Computed values

At the DFT-PBE level, trigonal FeNi₅ in P-3m1 (at 2 GPa) shows a unit-cell parameter a of 2.487 Å, a unit-cell edge length c of 12.22 Å, a density ρ of 8.864 g cm⁻³, a ⟨dNN⟩ of 2.482 Å, a shortest Fe–neighbor distance in the first coordination shell of 2.487 Å and a maximum first-shell Fe–neighbour separation r_max of 2.499 Å.

At the DFT-PBEsol level, CoPt2NiAl4 in Amm2 (+4.5% biaxial strain in the (001) plane) shows a unit-cell parameter a of 4.459 Å, a unit cell dimension b of 5.867 Å, a unit-cell edge length c of 8.339 Å, a density ρ of 9.374 g cm⁻³, a ⟨dNN⟩ of 2.499 Å and a shortest Al–neighbor distance in the first coordination shell of 2.474 Å.

According to DFT-PBE, trigonal Sn₄CuAu₃ in P-3m1 (+1% biaxial strain in the (0001) plane) has a unit-cell parameter a of 4.403 Å, a unit-cell edge length c of 10.93 Å, a density ρ of 10.22 g cm⁻³, a ⟨dNN⟩ of 2.768 Å, a shortest Sn–neighbor distance in the first coordination shell of 2.817 Å and a maximum first-shell Sn–neighbour separation r_max of 2.922 Å.

According to DFT-PBEsol, Al3InN4 in P63mc has a unit-cell parameter a of 6.418 Å, a unit-cell edge length c of 5.191 Å, a density ρ of 4.516 g cm⁻³, a ⟨dNN⟩ of 1.928 Å, a shortest In–neighbor distance in the first coordination shell of 2.116 Å and a maximum first-shell In–neighbour separation r_max of 2.174 Å.

According to DFT-PBE, monoclinic ordered MgGe₀.₅Si₀.₅N₂ in Pc (-1.5% uniaxial strain along [001]) has a unit-cell parameter a of 5.131 Å, a unit cell dimension b of 6.628 Å, a unit-cell edge length c of 5.339 Å, a density ρ of 3.756 g cm⁻³, a ⟨dNN⟩ of 1.867 Å and a shortest Ge–neighbor distance in the first coordination shell of 1.855 Å.

At the DFT-r2SCAN level, orthorhombic ordered Hf₀.₆Zr₀.₄N in Immm (-1% biaxial strain in the (100) plane) shows a unit-cell parameter a of 3.233 Å, a unit cell dimension b of 4.497 Å, a unit-cell edge length c of 15.91 Å, a density ρ of 11.31 g cm⁻³, a ⟨dNN⟩ of 2.243 Å and a shortest N–neighbor distance in the first coordination shell of 2.235 Å.

At the DFT-PBEsol level, cubic VO₂ (vanadium dioxide) in Fm-3m (at 6 GPa) shows a unit-cell parameter a of 4.666 Å, a density ρ of 5.425 g cm⁻³ and a ⟨dNN⟩ of 2.020 Å. As measured, VO2 (monoclinic, P21/c) at ambient pressure has a density of 4.65 g/cm³ (X-ray density).

According to DFT-r2SCAN, cubic AgCu₂Ge in F-43m (at 6 GPa) has a unit-cell parameter a of 6.021 Å, a density ρ of 9.361 g cm⁻³ and a ⟨dNN⟩ of 2.607 Å.

According to DFT-PBE, tetragonal Sc₂InN₃ in I4/mmm has a unit-cell parameter a of 3.230 Å, a unit-cell edge length c of 13.82 Å, a density ρ of 5.686 g cm⁻³ and a ⟨dNN⟩ of 2.234 Å.

At the DFT-PBE level, rhombohedral ordered In₀.₅Ga₀.₅N in R-3m shows a unit-cell parameter a of 3.177 Å, a unit-cell edge length c of 15.64 Å, a density ρ of 7.744 g cm⁻³ and a ⟨dNN⟩ of 2.217 Å.

At the DFT-PBEsol level, monoclinic Ge₂BiSbTe₅ in Cm (-0.8% biaxial strain in the (001) plane) shows a unit-cell parameter a of 13.33 Å, a unit cell dimension b of 5.993 Å, a unit-cell edge length c of 9.425 Å, a density ρ of 6.830 g cm⁻³, a ⟨dNN⟩ of 2.850 Å and a shortest Te–neighbor distance in the first coordination shell of 2.735 Å.

At the DFT-r2SCAN level, HfTiO4 in Pmc21 shows a unit-cell parameter a of 3.860 Å, a unit cell dimension b of 9.331 Å, a unit-cell edge length c of 6.134 Å, a density ρ of 4.364 g cm⁻³, a ⟨dNN⟩ of 1.893 Å and a shortest Hf–neighbor distance in the first coordination shell of 1.917 Å. In experiments on HfTiO4 (Pbcn), the density is 7.21 g/cm³.

According to DFT-PBEsol, monoclinic GaAl₂B₂N₅ in Cm (+1% uniaxial strain along [001]) has a unit-cell parameter a of 14.93 Å, a unit cell dimension b of 2.865 Å, a unit-cell edge length c of 4.225 Å, a density ρ of 4.124 g cm⁻³, a ⟨dNN⟩ of 1.689 Å and a shortest N–neighbor distance in the first coordination shell of 1.565 Å.

At the DFT-PBEsol level, 8H-zinc sulfide shows a unit-cell parameter a of 3.787 Å, a unit-cell edge length c of 24.77 Å, a density ρ of 4.206 g cm⁻³, a ⟨dNN⟩ of 2.320 Å, a shortest S–neighbor distance in the first coordination shell of 2.319 Å and a maximum first-shell S–neighbour separation r_max of 2.324 Å. Experiment gives ZnS (P63mc) a = 3.82, c = 24.96 Å (8H). Experiment gives ZnS (wurtzite, P63mc) a density of 4.087 g/cm³ (298 K, artificial, 0.15% Fe total impurity).

According to DFT-PBE, rhombohedral Bi₃AlO₆ in R3 has a unit-cell parameter a of 5.825 Å, a unit-cell edge length c of 14.93 Å, a density ρ of 8.513 g cm⁻³, a ⟨dNN⟩ of 2.075 Å, a shortest O–neighbor distance in the first coordination shell of 1.935 Å and a maximum first-shell O–neighbour separation r_max of 2.021 Å.

According to DFT-PBE, tetragonal Sr₂Fe₂OS₂F₂ in I4/mmm (no spin) has a unit-cell parameter a of 3.904 Å, a unit-cell edge length c of 17.58 Å, a density ρ of 5.019 g cm⁻³ and a ⟨dNN⟩ of 2.288 Å. In experiments on Sr2Fe2OS2F2 (tetragonal layered oxychalcogenide, I4/mmm), a = 4.036, c = 17.991 Å (300 K, neutron powder diffraction).

At the DFT-PBEsol level, cubic NdCrO₃ (neodymium chromite) in Pm-3m (remark: not the ground state) shows a unit-cell parameter a of 3.803 Å, a density ρ of 7.371 g cm⁻³ and a ⟨dNN⟩ of 2.059 Å. In the lab, NdCrO3 (Pm-3m) shows a = 3.89 Å (diffraction). In the lab, NdCrO3 (perovskite, Pnma) shows a density of 7.088 g/cm³ (from unit-cell volume).

At the DFT-r2SCAN level, trigonal Li₅In₄ in P-3m1 (+2.4% uniaxial strain along [11-20]) shows a unit-cell parameter a of 4.749 Å, a unit-cell edge length c of 8.834 Å, a density ρ of 4.684 g cm⁻³, a maximum first-shell In–neighbour separation r_max of 3.539 Å and a strain averaged over the two transverse directions of -0.410 %.

At the DFT-PBE level, cubic ZrO2 in Fm-3m shows a unit-cell parameter a of 5.116 Å, a density ρ of 6.111 g cm⁻³ and a ⟨dNN⟩ of 2.215 Å. As measured, ZrO2 (Fm-3m) has a = 5.07 Å (fluorite) and a density of 5.89 g/cm³ (cubic, single crystal).

At the rVV10 level, trigonal NbWTa₂S₃Te₃Se₂ in P3m1 (-3% biaxial strain in the (0001) plane) shows a unit-cell parameter a of 3.392 Å, a unit-cell edge length c of 26.71 Å, a density ρ of 7.959 g cm⁻³, a ⟨dNN⟩ of 2.601 Å, a shortest W–neighbor distance in the first coordination shell of 2.573 Å and a maximum first-shell W–neighbour separation r_max of 2.747 Å.

According to DFT-PBEsol, trigonal InGaNAs in P3m1 (+2% uniaxial strain along [0001]) has a unit-cell parameter a of 3.730 Å, a unit-cell edge length c of 6.311 Å, a density ρ of 5.971 g cm⁻³, a ⟨dNN⟩ of 2.138 Å, a shortest As–neighbor distance in the first coordination shell of 2.391 Å and a maximum first-shell As–neighbour separation r_max of 2.680 Å.

At the DFT-PBEsol level, tetragonal EuPb₃ in P4/mmm shows a unit-cell parameter a of 4.859 Å, a unit-cell edge length c of 4.826 Å, a density ρ of 11.27 g cm⁻³ and a ⟨dNN⟩ of 3.424 Å.

At the DFT-PBEsol level, rock-salt NbC in Fm-3m shows a unit-cell parameter a of 4.443 Å, a density ρ of 7.946 g cm⁻³, a ⟨dNN⟩ of 2.221 Å, a shortest C–neighbor distance in the first coordination shell of 2.221 Å and a maximum first-shell C–neighbour separation r_max of 2.221 Å. In experiments on it, a = 4.47 Å (298 K) and the density is 7.8 g/cm³ (fcc, pyrolytic deposit).

According to DFT-r2SCAN, monoclinic CsH₂PO₄ (cesium dihydrogen phosphate) in P2₁/m (-3% uniaxial strain along [001]) has a unit-cell parameter a of 4.929 Å, a unit cell dimension b of 6.365 Å, a unit-cell edge length c of 7.645 Å, a density ρ of 3.328 g cm⁻³, a ⟨dNN⟩ of 1.461 Å and a shortest P–neighbor distance in the first coordination shell of 1.502 Å. When CsH2PO4 (P21/m) is measured, a = 7.912, b = 6.383, c = 4.88 Å (X-ray diffraction, on the paper's own axes). When unstrained CsH2PO4 (P21/m) is measured, the density is 3.304 g/cm³ (298 K).

At the DFT-PBE level, orthorhombic FeCoB₂ in Pmn2₁ shows a unit-cell parameter a of 2.991 Å, a unit cell dimension b of 5.317 Å, a unit-cell edge length c of 3.959 Å, a density ρ of 7.196 g cm⁻³, a ⟨dNN⟩ of 1.960 Å and a shortest Fe–neighbor distance in the first coordination shell of 2.127 Å.

According to DFT-r2SCAN, Cd2Mg2S3Te in Pmmm (at 4 GPa) has a unit-cell parameter a of 3.839 Å, a unit cell dimension b of 5.474 Å, a unit-cell edge length c of 7.716 Å, a density ρ of 5.091 g cm⁻³, a ⟨dNN⟩ of 2.661 Å and a shortest Cd–neighbor distance in the first coordination shell of 2.599 Å.

According to DFT-PBE, K2NiF4-type strontium orthotitanate (-1% biaxial strain in the (110) plane) has a unit-cell parameter a of 3.918 Å, a unit-cell edge length c of 12.55 Å, a density ρ of 4.949 g cm⁻³, a ⟨dNN⟩ of 2.112 Å, a shortest Ti–neighbor distance in the first coordination shell of 1.959 Å and a maximum first-shell Ti–neighbour separation r_max of 1.992 Å. In experiments on unstrained Sr2TiO4 (I4/mmm), the density is 4.7 g/cm³. In experiments on unstrained Sr2TiO4 (tetragonal layered perovskite, I4/mmm), a = 3.879, c = 12.593 Å (powder, from SrCO3 + TiO2, annealed 1100 C, X-ray diffraction).

At the DFT-PBE level, hexagonal Rh₃Co₂B₂C₂ in P6₃/mmc shows a unit-cell parameter a of 3.200 Å and a unit-cell edge length c of 20.02 Å.

According to DFT-PBE, RbOH in P21/m has a unit-cell parameter a of 4.223 Å, a unit cell dimension b of 4.239 Å, a unit-cell edge length c of 6.357 Å, a density ρ of 3.088 g cm⁻³, a ⟨dNN⟩ of 1.581 Å and a lattice angle β of the conventional cell of 104.5 °. Experimentally, it has a density of 3.203 g/cm³ (284 K).

According to DFT-PBEsol, trigonal HfNbCrN₃ in P3m1 (-1% uniaxial strain along [0001]) has a unit-cell parameter a of 3.102 Å, a unit-cell edge length c of 7.246 Å, a density ρ of 10.05 g cm⁻³, a ⟨dNN⟩ of 2.134 Å, a shortest N–neighbor distance in the first coordination shell of 2.051 Å and a maximum first-shell N–neighbour separation r_max of 2.211 Å.

At the DFT-PBEsol level, orthorhombic ordered Si₀.₅Ge₀.₅ in Pmma (+1% biaxial strain in the (010) plane) shows a unit-cell parameter a of 3.966 Å, a unit cell dimension b of 3.916 Å, a unit-cell edge length c of 5.609 Å, a density ρ of 3.840 g cm⁻³, a ⟨dNN⟩ of 2.401 Å and a shortest Si–neighbor distance in the first coordination shell of 2.388 Å.

According to DFT-PBEsol, Mg2SnSiN4 in I-4 (+2% biaxial strain in the (001) plane) has a unit-cell parameter a of 4.805 Å, a unit-cell edge length c of 8.540 Å, a density ρ of 4.235 g cm⁻³, a ⟨dNN⟩ of 1.892 Å, a shortest Mg–neighbor distance in the first coordination shell of 2.086 Å and a maximum first-shell Mg–neighbour separation r_max of 2.139 Å.